Crystal & Symmetry & System & Theory & V/N [Å^3/atom] & observed \\
\hline
HfCl4 & P2/c & -1% uniaxial strain along [001] & PET-MAD-S 1.6+D3(BJ) (machine-learned potential) & 27.1 & unstrained HfCl4 (P2/c): volume 27.35 Å³/atom (diffraction) \\
Pt3IrGe2Si2 & Pm & +1% biaxial strain in the (001) plane & rev-vdW-DF2 & 16.1 & - \\
Zn3Cs2N2S & P6/mmm & - & LDA & 27.2 & - \\
Cu6Ca2P5 & I4/mmm & -2% biaxial strain in the (001) plane & PET-OMat-S (machine-learned potential) & 14.9 & - \\
La2InAl2Sb & Imm2 & -2% biaxial strain in the (001) plane & r²SCAN & 26.4 & - \\
Zr2N2S & P-3m1 & - & GGA-PBEsol & 14.3 & volume 14.43 Å³/atom (diffraction) \\
Co2PdFe & I4/mmm & - & CHGNet 0.3.0 (machine-learned potential) & 12.3 & - \\
awaruite (Ni3Fe) & - & +0.5% uniaxial strain along [001] & SevenNet-0 (machine-learned potential) & 11.0 & unstrained Ni3Fe (Pm-3m): volume 11.14 Å³/atom (diffraction) \\
Ni2In-type Mg2Sn & P63/mmc & - & revTPSS & 22.7 & Mg2Sn (Fm-3m): volume 25.73 Å³/atom (diffraction) \\
Ba2STe & R-3m & -0.75% biaxial strain in the (0001) plane & PBEsol+D3 & 35.7 & - \\
Mo2CoNiSi2 & R-3m & +2% biaxial strain in the (0001) plane & GGA-PBEsol & 14.5 & - \\
Ga5AlAs6 & P3m1 & - & LDA & 22.5 & - \\
Zn2Mg5O7 & C2/m & - & SevenNet-0 (machine-learned potential) & 9.8 & - \\
IrPt2NiSi2 & R-3m & - & LDA & 14.5 & - \\
Ag2AuIrLu4 & R-3m & -3.6% uniaxial strain along [0001] & GGA-PBEsol & 20.0 & - \\
In4PAs3 & Amm2 & - & GGA-PBEsol & 27.5 & - \\